Simulation summary

* cubic La-Co compound La₈Co (Fm-3m): DFT (r2SCAN) net moment 0.3 μB/atom
* tetragonal Ta₂B (tantalum boride) (I4/mcm): DFT (r2SCAN) net moment 0.0 μB/atom
* alpha-CsSO₂F: r2SCAN+rVV10 net moment 0.0 μB/atom
* orthorhombic Re₃Ge₇ (rhenium germanide) (Cmcm): DFT (r2SCAN) net moment 0.0 μB/atom
* Ba3Ta2O8 (R-3m): DFT (r2SCAN) net moment 0.0 μB/atom
* trigonal NiGeTeO₆ (P312): r2SCAN+U net moment 0.0 μB/atom
* orthorhombic Ba₃O (barium oxide) (Cmme): DFT (r2SCAN) (remark: the magnetic order is undecided) net moment 0.1 μB/atom
* monoclinic BaAs₂P (C2/m): DFT (r2SCAN) net moment 0.0 μB/atom
* quaternary Heusler MnCoNiSn: DFT (r2SCAN) net moment 1.5 μB/atom; vs experimental value: saturation moment per atom 1.2 μB (5 K, magnetisation isotherm to 50 kOe)
* tetragonal Mg₂Ir₅AlB₂ (magnesium iridium aluminum boride) (P4/mbm): DFT (r2SCAN) net moment 0.0 μB/atom
* B2 CaCd (Pm-3m): DFT (r2SCAN) net moment 0.0 μB/atom
* GaSiO3 (P-31m): DFT (r2SCAN) net moment 0.0 μB/atom